With r²SCAN, we obtain for rhombohedral BiO3Y (R3c) a cell volume per atom of 16 A^3/atom.
Calculations on hexagonal Cu2V (P6/mmm) with r²SCAN yield a cell volume per atom of 12 A^3/atom.
With PET-OMAD-S (machine-learned potential), we obtain for monoclinic Ba2CI2N2 (C2/m) a cell volume per atom of 29 A^3/atom.
Calculations on monoclinic NbTaV10 (C2/m) with r²SCAN yield a cell volume per atom of 14 A^3/atom.
With PET-OMAD-S (machine-learned potential), we obtain for orthorhombic CPSc3 (Cmcm) a cell volume per atom of 16 A^3/atom.
With HSE, we obtain for orthorhombic Ga3InPSb3 (Amm2) a cell volume per atom of 28 A^3/atom.
With MACE-MPA-0 (machine-learned potential), we obtain for monoclinic FePd2Pt2 (Cm) a cell volume per atom of 15 A^3/atom.
Calculations on orthorhombic NbV2W9 (Immm) with GGA-PBEsol yield a cell volume per atom of 15 A^3/atom.
Calculations on trigonal AlRe8Ti3 (P3m1) with r²SCAN yield a cell volume per atom of 16 A^3/atom.
With PET-OMat-S (machine-learned potential), we obtain for rhombohedral Ag2Cu3Pt3 (R-3m) a cell volume per atom of 15 A^3/atom.
With PET-OMat-S (machine-learned potential), we obtain for orthorhombic Co2Mn (Cmcm) a cell volume per atom of 10 A^3/atom.
With EAM (force field), we obtain for tetragonal MoTa (P4mm) a cell volume per atom of 17 A^3/atom.
Calculations on orthorhombic FO7SbTa2 (Cmmm) with GGA-PBEsol yield a cell volume per atom of 12 A^3/atom.
With HSE, we obtain for tetragonal Ag4BaCa3F4Se2Te2 (I4mm) a cell volume per atom of 21 A^3/atom.
Calculations on orthorhombic O4SbTa (Cmc21) with r²SCAN yield a cell volume per atom of 14 A^3/atom. Experiment gives O4SbTa (Pnna) a volume of 13.37 Å³/atom (diffraction).
Calculations on tetragonal Ti2W (I4/mmm) with r²SCAN yield a cell volume per atom of 17 A^3/atom.